Computed values

NaSbF₆ (Fm3̄m), uniaxial [110] strain of +0.8%; DFT-PBEsol; volume 18.7 Å³/atom; vs lab value: unstrained NaSbF6 (Fm-3m): volume = 17.13 Å³/atom (diffraction)
TiGe₂O₆ (C2), +2.25% (001) biaxial strain; DFT-PBEsol; volume 15.7 Å³/atom
NbTi3Si4 (Pmmm), -1.5% biaxial strain in the (100) plane; DFT (LDA); volume 14.0 Å³/atom
In₃GaSe₃S (P3m1), +3% (0001) biaxial strain; DFT (LDA); volume 27.2 Å³/atom
NiCu (I4₁/amd), +1.5% (001) biaxial strain; MACE-MPA-0 (machine-learned potential); volume 11.5 Å³/atom
Si2CGe (Pm), at 4.5 GPa; PW91; volume 15.4 Å³/atom
Ga₂In₃BN₆ (Amm2); GFN1-xTB (tight binding); volume 12.9 Å³/atom
half-Heusler TiNiGe; MACE-MPA-0+D3(BJ) (machine-learned potential); volume 14.6 Å³/atom
ordered Ge₀.₆₂₅Si₀.₃₇₅ (P3m1); DFT-PBEsol; volume 21.6 Å³/atom
chalcopyrite CdSiAs₂, +4.5% (001) biaxial strain; WC; volume 24.3 Å³/atom
ScTaO₄ (P2₁); DFT-PBE; volume 11.2 Å³/atom
ScAlO₃ (R32), -2% (0001) biaxial strain; PET-OMAD-S+D3(BJ) (machine-learned potential); volume 9.6 Å³/atom; vs lab value: unstrained ScAlO3 (Pnma): volume = 9.30 Å³/atom (293 K, diffraction)
Mo₂Ru₃Co (Cm); DFT-PBE; volume 13.9 Å³/atom
antiperovskite Sr3NSb (Pm-3m); MACE-MPA-0 (machine-learned potential); volume 28.3 Å³/atom
Sr₂CaTi₃O₉ (Cmmm), uniaxial [010] strain of +2%; rigid-ion Morse (force field); volume 12.0 Å³/atom
EuGe2 (P-3m1); PET-OMat-S (machine-learned potential); volume 24.1 Å³/atom
Ba₂ZrPbO₆ (P4/mmm); DFT-PBEsol; volume 15.2 Å³/atom
SnHfO₄ (I4₁/a); MACE-MPA-0 (machine-learned potential); volume 11.6 Å³/atom
TaWGe₂Si₂ (Cm); DFT-PBE; volume 15.2 Å³/atom
ordered Zr₀.₅Ti₀.₅Si (Pmn2₁), uniaxial [010] strain of -3%; DFT-PBEsol; volume 15.7 Å³/atom
PbFeO₂ (P4/mmm); DFT-PBE; volume 14.3 Å³/atom
Sn₃S₂Se₄ (P3m1), uniaxial [11̄00] strain of +0.75%; PBE+D3(BJ); volume 24.6 Å³/atom
ZrCu₂Hg (Fm3̄m); WC; volume 15.8 Å³/atom
LaRu₃Si₂ (P6/mmm); DFT-PBEsol; volume 16.3 Å³/atom; vs lab value: LaRu3Si2 (P63/m): volume = 16.55 Å³/atom (diffraction)